## monoclinic Ga3Se4 (No. 10)
r2SCAN+rVV10 results
cell volume per atom: 25.4 Å3/atom

## cubic Ir8Ru8Sc6Si7 (No. 225)
r²SCAN results
cell volume per atom: 15.0 Å3/atom

## tetragonal SnZn2SiN4 (No. 82)
r2SCAN+rVV10 results
cell volume per atom: 11.7 Å3/atom

## monoclinic Rh2PaY2 (No. 15)
r²SCAN results
cell volume per atom: 24.0 Å3/atom

## NiPd2O3 (Cccm)
r2SCAN+U results
cell volume per atom: 12.0 Å3/atom

## trigonal MgSi5 (No. 143)
r²SCAN results
cell volume per atom: 20.5 Å3/atom

## orthorhombic IrMg3O5 (No. 31)
r²SCAN results
cell volume per atom: 9.8 Å3/atom

## ScSiBi4 (P-1)
r2SCAN+rVV10 results
cell volume per atom: 29.8 Å3/atom

## monoclinic WScP2 (No. 14)
r2SCAN+rVV10 results
cell volume per atom: 16.7 Å3/atom

## monoclinic V4La3O12 (No. 6)
r²SCAN results
cell volume per atom: 11.8 Å3/atom

## CsCr2OsO6 (Cmcm)
r2SCAN+U results
cell volume per atom: 16.4 Å3/atom

## W2SiO6 (P21/c)
r²SCAN results
cell volume per atom: 11.6 Å3/atom

## orthorhombic Mg4SrO5 (No. 59)
r²SCAN results
cell volume per atom: 12.0 Å3/atom

## orthorhombic NiNbLa6 (No. 74)
r²SCAN results
cell volume per atom: 32.5 Å3/atom

## CaAlO2 (P21/c)
r²SCAN results
cell volume per atom: 12.6 Å3/atom

## CuCo2Se3 (Pnma)
r2SCAN+rVV10 results
cell volume per atom: 20.0 Å3/atom

## monoclinic RuBa3O5 (No. 12)
r²SCAN results
cell volume per atom: 16.7 Å3/atom

## orthorhombic Ga2BeGeN4 (No. 20)
r²SCAN results
cell volume per atom: 10.7 Å3/atom

## triclinic In3YO6 (No. 1)
r²SCAN results
cell volume per atom: 13.6 Å3/atom

## monoclinic CrAl4Cu8GeO14 (No. 8)
r2SCAN+U results
cell volume per atom: 10.4 Å3/atom

## BaCdSe2 (Pnma)
r2SCAN+rVV10 results
cell volume per atom: 29.6 Å3/atom

## monoclinic V2HfO5 (No. 14)
r2SCAN+U+rVV10 results
cell volume per atom: 10.6 Å3/atom

## LaCu2Au4 (Pnma)
r²SCAN results
cell volume per atom: 18.4 Å3/atom

## tetragonal FeLi3N2 (No. 122)
HSE results
cell volume per atom: 9.1 Å3/atom

## hexagonal Os5Mo2Th3 (No. 187)
r²SCAN results
cell volume per atom: 19.2 Å3/atom

## tetragonal Ga2ZnSiO6 (No. 137)
r²SCAN results
cell volume per atom: 10.2 Å3/atom

## monoclinic GaSrO (No. 12)
r²SCAN results
cell volume per atom: 18.9 Å3/atom

## trigonal InZn2AgSe4 (No. 164)
r2SCAN+rVV10 results
cell volume per atom: 22.5 Å3/atom

## monoclinic WIrO5 (No. 14)
r2SCAN+rVV10 results
cell volume per atom: 11.9 Å3/atom

## orthorhombic V2O5 (No. 35), NSP calculation
r2SCAN+rVV10 results
cell volume per atom: 12.2 Å3/atom
lab value: V2O5 (Pmmn): volume = 12.91 Å³/atom (diffraction)

## rhombohedral Ni4Co5MgY2 (No. 160)
r²SCAN results
cell volume per atom: 13.9 Å3/atom

## triclinic CsK4GeO3N2H3 (No. 1)
r²SCAN results
cell volume per atom: 16.6 Å3/atom